According to HSE03, Sn2PbSeTe2 (P-3m1, #164) has a theoretical smallest direct gap of 0.343 eV.
According to GGA-PBEsol, In2GaAl2N5 (R3m, #160) has a mean electron effective mass of 0.13 m_e.
According to PBE+U, In2MnFeO6 (P2_1/c, #14) has a net magnetic moment of 0.00 μB/atom.
According to PET-OMat-S (machine-learned potential), Hf2MoMnAl2 (Amm2, #38) (+2% (010) biaxial strain) has a volume of 17.1 Å³/atom.
According to rVV10, Mn2PI (P3m1, #156) has a net magnetic moment of 0.01 μB/atom.
According to PET-MAD-S 1.6 (machine-learned potential), B5N2Sb2As (C2, #5) has a volume of 11.6 Å³/atom.
According to PET-OMat-S (machine-learned potential), FeCo2NiB4 (Pm, #6) has a lowest optical phonon at the zone centre (negative if imaginary) of 185.1 cm⁻¹.
According to GGA-PBEsol, K5Cl4I (R-3m, #166) (at 2 GPa) has a change in volume of -8.915 %.
According to GGA-PBE, Au2AgPd (P-6m2) (on the lattice of Au2AgIn) has a density of states within about 0.2 eV of the Fermi level of 0.429 states/eV per atom and a mean Fermi velocity of 7.500 10⁵ m/s.
At the GGA-PBEsol level, VNiAs (F-43m, #216) (cell parameters taken from VNiSb) shows a theoretical band gap of 0.00 eV.
According to optB88-vdW, Ag3AuCl4 (P-43m, #215) has a lowest optical phonon at the zone centre (negative if imaginary) of -34.13 cm⁻¹.
According to GGA-PBE, Hf2Nb3N5 (R-3m, #166) (at 20 GPa) has a density of states within about 0.2 eV of the Fermi level of 0.376 states/eV per atom.
At the LDA level, WMoS3Se (P3m1) (at 2 GPa) shows a volume of 17.0 Å³/atom.
At the CHGNet 0.3.0 (machine-learned potential) level, GeSi15 (Amm2) shows a volume of 20.6 Å³/atom.
At the GGA-PBEsol level, a two-dimensional crystal of Sb2SeTe2 (remark: doubtful) shows an ionization energy of 4.94 eV.
According to CHGNet 0.3.0 (machine-learned potential), In2AlAsSb2 (Pm, #6) (+1% (010) biaxial strain) has a volume of 31.8 Å³/atom.
At the r2SCAN+rVV10 level, Hf3ZrO8 (Pmm2, #25) (+3% (010) biaxial strain) (remark: doubtful) shows a hole mass (harmonic mean over directions) of 1.315 m_e.
At the LAK level, Mg2HfZrSi2 (P-3m1, #164) shows a density of states within about 0.2 eV of the Fermi level of 0.561 states/eV per atom.
According to GGA-PBE, BaCaAl7Ga (P2) (+2% biaxial strain in the (010) plane) (remark: doubtful) has a shortest distance from Ca to its first shell of neighbours of 3.388 Å.
According to BKS (force field), orthorhombic tridymite (silicon(IV) oxide) (C222_1, #20) (-1% (001) biaxial strain) has a volume of 14.5 Å³/atom. As measured, unstrained SiO2 (C2221) has a volume of 15.08 Å³/atom (diffraction).
At the LDA level, Al6SbAs5 (P3m1, #156) (remark: doubtful) shows a mean electronic relative permittivity of 10.05.
At the GGA-PBE level, NbW3TiN5 (P3m1, #156) (cell parameters taken from NbW3CrN5) shows a mean distance to the nearest neighbour of 2.159 Å and a mean distance from the Ti site to its 6 nearest neighbours of 2.171 Å.
According to PBE+D3(BJ), W2SeTe3 (P-3m1, #164) (at 2 GPa) has a change in volume of -3.492 %.
According to GGA-PBEsol, zirconium titanate (ZrTiO4) (Pmn2_1, #31) (-1% (001) biaxial strain) has a mean electron effective mass of 0.94 m_e.
According to GGA-PBEsol, 4H-carborundum (uniaxially strained by +1% along [0001]) has a mean electron effective mass of 0.35 m_e. Experiment gives unstrained SiC (4H, P63mc) an electron mass of 0.36 m_e (300 K).
At the GFN1-xTB (tight binding) level, B2PN (P-4m2, #115) (-2.4% (001) biaxial strain) shows a volume of 8.6 Å³/atom.
At the RPBE level, CsAu3Se2 (P-3m1) (-2.25% biaxial strain in the (10-10) plane) shows an energy relative to the unstrained cell of 0.780 meV/atom and a mean in-plane stress, positive in tension of -0.166 GPa.
According to GGA-PBE, cubic perovskite lead(II) titanate (starting from the Pm-3m structure) has a density of 8.080 g/cm³, a mean distance to the nearest neighbour of 2.146 Å, a lattice constant a of 3.964 Å and a shortest distance from Pb to another atom of 2.803 Å. When PbTiO3 (Pm-3m) is measured, a = 3.96 Å (cubic perovskite). When PbTiO3 (macedonite, tetragonal perovskite, P4mm) is measured, the density is 7.82 g/cm³.
At the LDA level, a two-dimensional crystal of AgBiPCl (under an in-plane biaxial strain of +1%) shows an energy relative to the unstrained cell of 1.221 meV/atom and a mean in-plane stress, positive in tension of 0.585 N/m.
According to PET-OMAD-S (machine-learned potential), Y2Sc3N5 (R-3m, #166) (uniaxially strained by -3% along [0001]) has an energy relative to the unstrained cell of 12.12 meV/atom and a uniaxial stress, positive in tension of -10.18 GPa.
According to GGA-PBEsol, Sr2TiSnO6 (P4/mbm, #127) has an energy relative to the I4/m order of -1.967 meV/atom.
At the GGA-PBEsol level, HfMoPt8 (P-1, #2) (uniaxially strained by -1.2% along [001]) shows a lattice constant a of 4.851 Å, a lattice constant b of 4.849 Å, a lattice constant c of 7.274 Å, a density of 19.94 g/cm³, a mean distance to the nearest neighbour of 2.730 Å and a shortest distance from Mo to its first shell of neighbours of 2.735 Å.